{"formula": "GeBiSbTe4", "case": "B_Ge center in a sheet, substitution level 1/4", "xc": "PBEsol", "lattice constant a [Å]": 4.236, "thickness d from the bottommost to the topmost atom [Å]": 10.96, "⟨d⟩ from the doped site to its 3 NNs [Å]": 2.188, "relative variation of the area per atom [%]": 0.883}
{"formula": "TlGaSeTe", "sg": "P3m1, trigonal", "xc": "PBE+D3(BJ)", "lattice constant a [Å]": 4.099, "lattice constant c [Å]": 32.99, "mass per unit volume [g/cm^3]": 6.650, "avg. NN distance rNN [Å]": 2.669, "average spacing between neighboring layers [Å]": 8.249}
{"formula": "WMoSSe3", "sg": "P3m1", "xc": "PBE+D3(BJ)", "lattice constant a [Å]": 3.247, "lattice constant c [Å]": 12.58}
{"formula": "LuTe", "sg": "P63/mmc", "case": "I substituting for Te, 5.56% I", "xc": "PBEsol", "lattice constant a [Å]": 3.977, "lattice constant c [Å]": 7.714, "⟨d⟩ from the doped site to its 6 NNs [Å]": 3.023, "relative variation of the volume per atom [%]": -0.142}
{"formula": "HfZrS3Se", "sg": "P3m1", "case": "Bi substituting for S (site 3 of 3), 1 in 12", "xc": "r²SCAN+D3(BJ)", "lattice constant a [Å]": 3.666, "lattice constant c [Å]": 12.29, "⟨d⟩ from the doped site to its 3 NNs [Å]": 3.011, "relative variation of the volume per atom [%]": 3.103}
{"formula": "Na2ZnSe2", "sg": "Ibam, orthorhombic", "xc": "PBE", "lattice constant a [Å]": 6.704, "b-axis length [Å]": 11.73, "lattice constant c [Å]": 6.224, "experiment": "a = 6.628 Å (300 K, powder XRD, on the paper's own axes)"}
{"formula": "ordered Mg0.8Zn0.2O", "sg": "Immm, orthorhombic", "xc": "PBEsol", "lattice constant a [Å]": 2.990, "b-axis length [Å]": 4.223, "lattice constant c [Å]": 14.93}
{"formula": "SnSi5C6", "sg": "P3m1, trigonal", "case": "Al_Sn center, substitution level 1/4", "xc": "PBEsol", "lattice constant a [Å]": 3.137, "lattice constant c [Å]": 15.55, "⟨d⟩ from the doped site to its 4 NNs [Å]": 1.967, "relative variation of the volume per atom [%]": -1.600}